cubic Ti3SnC in Pm-3m, No. 221
functional: OFR2
mean atomic volume: 15.0 Å3/atom

monoclinic MoNb2Si3Ge3 in C2, No. 5
functional: SOGGA11
enthalpy of formation: -0.36 eV/atom

rhombohedral Mn6Te5S in R3, No. 146
functional: r2SCAN meta-GGA
mean atomic volume: 23.2 Å3/atom

Pt2AuAl in P4/mmm
functional: r2SCAN meta-GGA
mean density of states in a window of roughly ±0.2 eV centred on EF: 0.248 states/eV per atom
arithmetic mean of the Voigt and Reuss shear moduli: 52.45 GPa
E_Hill: 144.6 GPa
elastic constant C11: 303.5 GPa
elastic constant C12: 131.0 GPa
elastic constant C13: 171.1 GPa

tetragonal Cr5B3 in I4/mcm, No. 140, -0.75% (001) biaxial strain
functional: HISS
mean atomic volume: 8.6 Å3/atom
expt.: unstrained Cr5B3 (I4/mcm): volume = 9.18 Å³/atom (diffraction)

triclinic C12H10Cl2CdN2O4 in P-1, No. 2
functional: rVV10
mean atomic volume: 11.0 Å3/atom

hexagonal Zr4GeC2Se in P-6m2, No. 187
functional: r2SCAN meta-GGA
B0: 154 GPa

rhombohedral Sc3Ti5N8 in R-3m, No. 166, -1% [1-100] uniaxial strain
functional: DFT (PBEsol)
mean atomic volume: 9.8 Å3/atom

tetragonal SrNiCoSn2 in P4/nmm, No. 129, +1% (001) biaxial strain
functional: TM
mean density of states in a window of roughly ±0.2 eV centred on EF: 0.859 states/eV per atom

Cd5MgSSe5 in P3m1
functional: HSE06 hybrid DFT
threshold energy for strong absorption (10 per micrometer): 3.305 eV
R(589 nm): 19.72 %
real part of the complex refractive index at 589 nm: 2.570
extinction coefficient at 589 nm: 0.245
real part of the complex refractive index at 193 nm: 2.211
extinction coefficient at 193 nm: 1.033

cubic Li6PO5I in F-43m, No. 216, +2% (001) biaxial strain
functional: r2SCAN meta-GGA
effective mass of electrons: 0.54 m_0

cubic V3Cr5 in Im-3m, No. 229
functional: HSE06 hybrid DFT
remark: doubtful: it includes the strain energy of another functional's geometry
enthalpy of formation: 0.56 eV/atom

monoclinic TaCo in P2_1/m, No. 11
functional: PET-OMat-S (machine-learned potential)
arithmetic mean of the Voigt and Reuss shear moduli: 80.89 GPa
E_Hill: 216.4 GPa
Poisson's ratio νH in the Hill approximation: 0.338
aggregate compressional wave velocity VP: 4.885 km/s
aggregate shear-wave velocity VS: 2.417 km/s
Debye characteristic temperature from elastic data: 332.1 K

beta-oxygen (O), -1% (0001) biaxial strain
functional: HSE06+D3
net magnetic moment μ: 1.00 μB/atom

rhombohedral CdHg2S2Se in R3m, No. 160
functional: PET-OMAD-S (machine-learned potential)
mean atomic volume: 26.2 Å3/atom

CsNa2As in R3m
functional: DFT-LDA
mean density of states in a window of roughly ±0.2 eV centred on EF: 0.295 states/eV per atom
mean carrier speed at the Fermi energy: 1.285 10⁵ m/s

ErZrBi in P4/nmm, at 3 GPa
functional: HSE06 hybrid DFT
spin polarization ratio near the Fermi energy: -76.47 %
maximum site-projected spin moment: 2.274 Bohr magnetons

YFeB in P4/nmm, +2% biaxial strain in the (001) plane
functional: DFT (PBEsol)
unit-cell parameter a: 3.596 Å
c lattice constant: 7.363 Å
mass density: 5.426 g/cm3
⟨dNN⟩: 2.281 Å
relative change in the (001) interplanar spacing: -1.980 %

monoclinic C10H9BrClNO2 in P2_1, No. 4
functional: HSE06+D3
effective mass of electrons: 3.25 m_0

wurtzite indium antimonide in P6_3mc, No. 186
functional: HSE12s
calculated direct band gap: 0.403 eV
expt.: InSb (zincblende, F-43m): band gap = 0.17 eV (300 K)

MnPd4Ag in P-1
functional: DFT (PBEsol)
mean density of states in a window of roughly ±0.4 eV centred on EF: 0.817 states/eV per atom
highest zone-center phonon frequency of the computed cell: 218.3 cm-1
maximum site-projected spin moment: 3.928 Bohr magnetons

rhombohedral KAg2PCl6 in R3, No. 146, +1% (0001) biaxial strain
functional: MACE-MPA-0 (machine-learned potential)
mean atomic volume: 31.6 Å3/atom

rhombohedral In6GaP7 in R3, No. 146
functional: DFT (PBEsol)
enthalpy of formation: -0.23 eV/atom

monoclinic magnesium silicon nitride in Cm, No. 8, with the lattice vectors of MgGeN2
functional: TPSS
effective mass of electrons: 0.28 m_0